Simulation summary

MACE-MPA-0 (machine-learned potential) predicts that pseudowollastonite-type strontium metasilicate (+3.6% biaxial strain in the (001) plane) has a mean atomic volume of 16.1 Å³/atom. In experiments on unstrained SrSiO3 (C2/c), the volume is 14.92 Å³/atom (293 K, diffraction).

r²SCAN predicts that PtSrGe₃ in I4mm (+2.4% uniaxial strain along [001]) has a mean atomic volume of 20.7 Å³/atom.

r²SCAN+D3(BJ) predicts that Zr₃Se₂Te₄ in P3̄m1 has a mean atomic volume of 29.0 Å³/atom.

HISS predicts that CdHgS2 in P3m1 has a mean atomic volume of 25.3 Å³/atom.